Computed values

At the r2SCAN+rVV10 level, Na$_2$Se$_3$ in No. 36 shows a mean atomic volume of 24.1 A^3/atom.
According to r2SCAN, cherepanovite (RhAs) has a shear modulus of 69 GPa and a Young's modulus of elasticity of 182 GPa.
At the PBE level, FeNi3BeSi3 in R3 shows a mean atomic volume of 10.7 A^3/atom.
At the r2SCAN+D4 level, LuCuSe$_2$ in No. 10 shows a mass density of 7.51 g/cm^3 and a decomposition energy (negative if stable) of 17 meV atom⁻¹. Experimentally, LuCuSe2 (trigonal, P-3) has a density of 7.35 g/cm³ (X-ray).
According to r2SCAN+U, spinel Co$_2$TiO$_4$ in No. 227 has a decomposition energy (negative if stable) of 32 meV atom⁻¹.
At the r2SCAN level, LuReMn in No. 74 shows a mean atomic volume of 17.3 A^3/atom.
At the the Bethe-Salpeter equation (on r2SCAN's bands) level, Cs$_2$HgOBr$_2$ in No. 12 (gap: HSE06) shows a Bethe-Salpeter binding energy E$_b$ of the first singlet exciton of 1.245 eV, a first bright exciton energy above S$_1$ of 808 meV, a total oscillator strength per unit volume of the lowest-energy bright exciton of 0.65 per nm³, a polarization-maximized oscillator strength of the lowest bright excitonic transition of 1.9 per nm³ and an exciton singlet–triplet splitting of 435.7 meV.
According to r2SCAN, MnFeCo$_3$ in No. 160 has a mean atomic volume of 11.6 A^3/atom.
According to a fit to the RPA's screening (on r2SCAN's bands), CsK$_2$P in No. 225 has a range-separation parameter μ of 1.13 Å⁻¹.
According to r2SCAN, Al5CeCu2 in Immm has a mean atomic volume of 17.2 A^3/atom.
At the r2SCAN+rVV10 level, Mg2CdSb2 in P3m1 shows a net magnetization of 0.00 μ_B/atom.
According to r2SCAN+rVV10, BiS in No. 12 has a mass density of 7.32 g/cm^3, a decomposition energy (negative if stable) of 132 meV atom⁻¹, a cohesive energy of 3.06 eV per atom and a N(E$_F$) of 0.14 per eV per atom. As measured, BiS (phase not stated) has a density of 7.7 g/cm³.
According to PBE, SbOF in No. 113 has a mean atomic volume of 15.7 A^3/atom. Experimentally, SbOF (Pnma) has a volume of 16.62 Å³/atom (diffraction).
At the r2SCAN level, Rh$_2$ZnTe in No. 225 shows a mean atomic volume of 15.6 A^3/atom.
According to HSE06, Sr$_2$TaMoO$_6$ in No. 87 has a computed band-gap energy of 1.78 eV.
At the HSE06 with spin-orbit coupling level, PbBi2Se4 in R-3m shows a computed band-gap energy of 0.21 eV. Experiment gives it a band gap of 0.32 eV.
At the HSEsol level, Cs2PdBr2Cl3 in I4/mmm shows a net magnetization of 0.00 μ_B/atom.
At the PBEsol+DMFT at 600 K level, VF$_3$ in No. 167 (double counting: following, kelvin: 600) shows a magnetic-ion PDOS normalized to the total DOS at the poorer DMFT gap edge (0 when the gap is absent or determined by a wide band) of 92 %.
At the HSE06 level, NaNbS$_6$ in No. 9 shows a computed minimum vertical gap between the valence and conduction bands of 2.58 eV.
According to PBE, Fe$_2$WO$_6$ in No. 139 has a mean atomic volume of 29.9 A^3/atom. As measured, Fe2WO6 (Pbcn) has a volume of 10.59 Å³/atom (diffraction).
At the r2SCAN level, PbHgO$_3$ in No. 167 shows a mean atomic volume of 14.1 A^3/atom.
According to r2SCAN+U, MnTiO4 in Cmmm has a largest site-resolved magnetic moment of 2.61 μ_B, a magnetic polarization J of 0.00 T and a ferromagnetic stabilization energy relative to the lowest competing magnetic order of -6 meV per magnetic atom.
According to r2SCAN+rVV10, TlCrCl$_3$ in No. 74 has a formation enthalpy of -1.39 eV per atom.
At the r2SCAN+U level, LiGdW$_2$O$_8$ in No. 13 shows a mean atomic volume of 11.7 A^3/atom.
According to PBE, YPt$_2$B in No. 122 has a mean atomic volume of 17.3 A^3/atom.
According to r2SCAN, CuNiF6 in R-3 (element: Li) has a mean binding energy of lithium in the interstices of 5.69 eV per atom, an average Li intercalation voltage of 5.69 V, a ΔV/V$_0$ on Li insertion of 11.0 %, an incorporated Li content x (atoms/f.u.) of 1 and an energy above the convex hull of competing phases when fully loaded with lithium of 28 meV atom⁻¹.
According to r2SCAN, PtBi$_2$ in No. 157 has a mass density of 12.65 g/cm^3, a decomposition energy (negative if stable) of 53 meV atom⁻¹, a cohesive energy of 3.64 eV per atom and a N(E$_F$) of 0.31 per eV per atom. When PtBi2 (pyrite, Pa-3) is measured, the density is 13.526 g/cm³ (298 K).
At the r2SCAN+U level, LiNiFe$_4$O$_8$ in No. 12 shows a mass density of 4.87 g/cm^3 and a decomposition energy (negative if stable) of 29 meV atom⁻¹.
According to HSE06, Li$_2$CaBeF$_6$ in No. 36 has a computed minimum vertical gap between the valence and conduction bands of 9.86 eV.
According to r2SCAN, CaCo$_3$O$_6$ in No. 8 has a formation enthalpy of -1.73 eV per atom.
At the r2SCAN level, MgNiO$_2$ in No. 123 shows a shear modulus of 122 GPa and a Young's modulus of elasticity of 301 GPa.
At the PBE level, Ti$_9$S$_{10}$ in No. 187 shows a decomposition energy (negative if stable) of 53 meV atom⁻¹, a cohesive energy of 5.55 eV per atom and a N(E$_F$) of 0.40 per eV per atom.